Calculated properties

CdGeO3 (R-3c)
functional: MACE-MPA-0 (machine-learned potential)
V/N: 10.8 A^3/atom
experiment: CdGeO3 (C2/c): volume 12.98 Å³/atom (diffraction)

TlSe-type KInS2 (I4/mcm), on the lattice of TlInS2
functional: HSE06@PBE
calculated band gap: 3.18 eV